At the r2SCAN meta-GGA level, the (001) surface of Sr4Nb25O40 (space group P2/m) shows a surface energy per unit area of 0.7 J m-2.
At the TASK level, HgCd2Te3 (space group Cc) shows a calculated direct–fundamental bandgap difference (TASK) of 0.00 eV.
At the r2SCAN+rVV10, for the best-conducting or the mean polarisation level, Sc2BiAs (space group P6_3/mmc) (remark: above a zero of ε1 at 0.55 eV that is too damped to count) shows a ħω_p of the lowest plasmon (most conductive polarisation or polarisation average) of 16.32 eV.
According to r2SCAN meta-GGA, Cd4BeSe5 (space group I-4) has a bulk elastic modulus of 56 GPa.
According to r2SCAN+rVV10, AcGaN (space group R-3m) has a modulus of rigidity of 44 GPa and a modulus of elasticity of 114 GPa.
At the HSE06 hybrid DFT level, Lu3BO6 (space group Cmc21) shows an atomic volume of 12 Å³/atom.
According to r2SCAN meta-GGA, Ca4MgPb3 (space group I4/mcm) has a theoretical density of 5.66 g/cm³, an energy relative to competing phases of 10 meV/atom, an E_coh of 2.95 eV atom⁻¹ and a Fermi-level density of states of 0.77 per eV per atom.
At the r2SCAN+U+rVV10 level, TiSiO3 (space group C2/m) shows a modulus of rigidity of 56 GPa and a modulus of elasticity of 148 GPa.
According to Boltzmann transport at a constant relaxation time (r2SCAN's bands fitted to HSE06's, with spin-orbit coupling), Bi2Te2Se (space group R-3m) (temperature: 600, bands: hse06) has an undoped Seebeck coefficient at 600 K of 85 μV K⁻¹.
According to HSE06, on the structure from r2SCAN+U, of the electrons alone, at long wavelengths, Ca2TaMoO6 (space group P2_1/c) has a refractive index of 2.183 and a n_max − n_min of 0.026.
Experimentally, CoSi (P213) has a linear thermal expansion coefficient of 9.8 10⁻⁶/K (300 K, dilatometry). According to PBEsol, quasi-harmonic to first order, B20 cobalt monosilicide (space group P2_13) has an average linear thermal expansion coefficient at 300 K (PBEsol) of 8.7 ppm/K, a PBEsol mean coefficient of linear thermal expansion (CLTE) between 300 and 1000 K of 9.86 ppm/K, a mode-averaged Grüneisen parameter at 300 K calculated with the PBEsol functional of 1.84 and a PBEsol thermal pressure coefficient at 300 K of 6.14 MPa/K.
At the r2SCAN meta-GGA level, PbGd2Se4 (space group P2/m) shows an atomic volume of 31 Å³/atom.
According to r2SCAN, for the best-conducting or the mean polarisation, SrCaAg (space group P2_1/c) has a ħω_p of the lowest plasmon (most conductive polarisation or polarisation average) of 4.32 eV.
According to HSE06 hybrid DFT, Sr2AmTiO6 (space group P4/mmm) has a double refraction at 193 nm calculated from HSE06 hybrid-functional bands of 0.157 and a HSE06 refractive index at 193 nm of 2.41.
At the r2SCAN meta-GGA level, SrMg2O3 (space group Immm) shows a modulus of rigidity of 76 GPa and a modulus of elasticity of 189 GPa.
At the r2SCAN+U level, CrMoO4 (space group C2/m) shows a theoretical density of 4.69 g/cm³ and an energy relative to competing phases of 63 meV/atom.
According to r2SCAN meta-GGA, Ti3Mn (space group Immm) has an atomic volume of 15 Å³/atom.
According to r2SCAN meta-GGA, Tc3P (space group I-42m) has a highest Γ-point phonon frequency without LO–TO splitting of 450 cm-1, a min. optical phonon freq. of 31 cm-1 and a root-mean-square vibrational frequency of 237.4 cm-1.
According to r2SCAN, with independent particles, MnGa2 (space group P-1) (gap: HSE06, wavelength: 248, period: 100, width: 30, height: 150) has a refractive index n of the film at 248 nm of 1.66 and a k (film, λ = 248 nm) of 3.13.
At the r2SCAN+rVV10 level, Hg3CrO6 (space group P-1) shows a modulus of rigidity of 14 GPa and a modulus of elasticity of 38 GPa.
At the r2SCAN+rVV10 level, TaNb2B6 (space group P6/mmm) shows a plasma energy along the a direction of 8.49 eV, a plasma frequency along the b axis of 8.49 eV, a c-axis plasma frequency of 7.72 eV and an ωp (maximum over directions) of 8.49 eV.
At the r2SCAN meta-GGA level, a (0 1 2)-oriented PrThCo4 surface (space group Pmmm) shows a surface energy per unit area of 1.4 J m-2.
According to HSE06 hybrid DFT, BaSr2Sn3O9 (space group C2) has a calculated E_gap of 3.3 eV.
According to r2SCAN meta-GGA, the (112) surface of Fe6Zn2C (space group P4/mmm) has a work function Φ of 4.8 eV.